{"compound": "NaBH₄", "space_group": "Pnma", "method": "r²SCAN", "atomic volume [Å³ per atom]": 8.9}
{"compound": "Co3CdN", "space_group": "Pm-3m", "method": "r²SCAN", "atomic volume [Å³ per atom]": 11.2, "experiment": "volume = 11.34 Å³/atom (diffraction)"}
{"compound": "RhSn", "space_group": "P213", "method": "r²SCAN", "atomic volume [Å³ per atom]": 17.1, "experiment": "volume = 16.92 Å³/atom (diffraction)"}
{"compound": "InCu₄Mg", "space_group": "F4̄3m", "method": "r²SCAN", "atomic volume [Å³ per atom]": 14.2}
{"compound": "BiHgAs", "space_group": "P3m1", "method": "r²SCAN+rVV10", "atomic volume [Å³ per atom]": 27.4}
{"compound": "MnSeO₄", "space_group": "Cmcm", "method": "r²SCAN+U", "atomic volume [Å³ per atom]": 13.2, "experiment": "MnSeO4 (Pnma): volume = 13.39 Å³/atom (diffraction)"}
{"compound": "TiHoO₃Cl", "space_group": "C2/m", "method": "r²SCAN+rVV10", "atomic volume [Å³ per atom]": 14.5}
{"compound": "BiDySrBaO₆", "space_group": "F4̄3m", "method": "r²SCAN", "atomic volume [Å³ per atom]": 15.7}
{"compound": "CuYI", "space_group": "P3̄m1", "method": "r²SCAN+rVV10", "atomic volume [Å³ per atom]": 27.4}
{"compound": "Zn₂CdTe₃", "space_group": "Cc", "method": "r²SCAN+rVV10", "atomic volume [Å³ per atom]": 30.1}
{"compound": "CsCl-type YSb", "space_group": "Pm3̄m", "method": "r²SCAN", "atomic volume [Å³ per atom]": 27.5, "experiment": "YSb (Fm-3m): volume = 29.28 Å³/atom (diffraction)"}
{"compound": "IrSc₆O₁₂", "space_group": "R3̄", "method": "r²SCAN", "atomic volume [Å³ per atom]": 11.3}
{"compound": "Sr5Ag2O8", "space_group": "I4/mmm", "method": "r²SCAN", "atomic volume [Å³ per atom]": 15.0}
{"compound": "Sn₂GaNaN₄", "space_group": "I4̄2m", "method": "r²SCAN", "atomic volume [Å³ per atom]": 14.1}
{"compound": "Ce8Gd2O19", "space_group": "P-4m2", "method": "r²SCAN+U", "atomic volume [Å³ per atom]": 13.9}
{"compound": "pyrochlore Y2Hf2O7", "space_group": "Fd-3m", "method": "r²SCAN", "atomic volume [Å³ per atom]": 13.0}
{"compound": "wurtzite CdS", "space_group": "P63mc", "method": "r²SCAN+rVV10", "atomic volume [Å³ per atom]": 25.0, "experiment": "volume = 25.12 Å³/atom (diffraction)"}
{"compound": "triclinic NbS₃", "method": "r²SCAN+rVV10", "atomic volume [Å³ per atom]": 19.2}
{"compound": "LiBaAgAs2", "space_group": "I-4m2", "method": "r²SCAN", "atomic volume [Å³ per atom]": 22.7}
{"compound": "Al₃TiTh₂", "space_group": "R3̄m", "method": "r²SCAN", "atomic volume [Å³ per atom]": 21.8}
{"compound": "Sc₇Ge₂Te₂", "space_group": "Imm2", "method": "r²SCAN", "atomic volume [Å³ per atom]": 22.4}
{"compound": "Th₂YB₆C₃", "space_group": "P6/mmm", "method": "r²SCAN", "atomic volume [Å³ per atom]": 11.9}
{"compound": "Nb3P2", "space_group": "P4/m", "method": "r²SCAN", "atomic volume [Å³ per atom]": 15.9}
{"compound": "Ir₃YB₂", "space_group": "P6/mmm", "method": "r²SCAN", "atomic volume [Å³ per atom]": 13.4, "experiment": "Ir3YB2 (C2/m): volume = 13.18 Å³/atom (diffraction)"}
{"compound": "MgBeS2", "space_group": "I-42d", "method": "r²SCAN", "atomic volume [Å³ per atom]": 18.1}
{"compound": "Ir₃CaB₂", "space_group": "P6/mmm", "method": "r²SCAN", "atomic volume [Å³ per atom]": 13.3}
{"compound": "CrF3", "space_group": "R-3c", "method": "r²SCAN+U", "atomic volume [Å³ per atom]": 11.6}
{"compound": "Bi₄Au₃Pr₃", "space_group": "I4̄3d", "method": "r²SCAN", "atomic volume [Å³ per atom]": 27.4}
{"compound": "YRb₃F₆", "space_group": "I4/mmm", "method": "r²SCAN", "atomic volume [Å³ per atom]": 23.5, "experiment": "volume = 20.16 Å³/atom (diffraction)"}
{"compound": "YCuSn", "space_group": "P63mc", "method": "r²SCAN", "atomic volume [Å³ per atom]": 21.5}
{"compound": "AgCuZnSnTe4", "space_group": "I-4", "method": "r²SCAN", "atomic volume [Å³ per atom]": 30.5}
{"compound": "Y2PbTe", "space_group": "R-3m", "method": "r²SCAN+rVV10", "atomic volume [Å³ per atom]": 30.2}